DFT (PBE) gives Nd5Mn2Rh3 in No. 199 a formation energy of -0.35 eV/atom. DFT (PBEsol) predicts that Cs3ZnCl5 in No. 140 (ε_[110] = -3%, uniaxial) has a V/N of 32.7 Å^3/atom. Experiment gives unstrained Cs3ZnCl5 (I4/mcm) a volume of 34.39 Å³/atom (292 K, diffraction).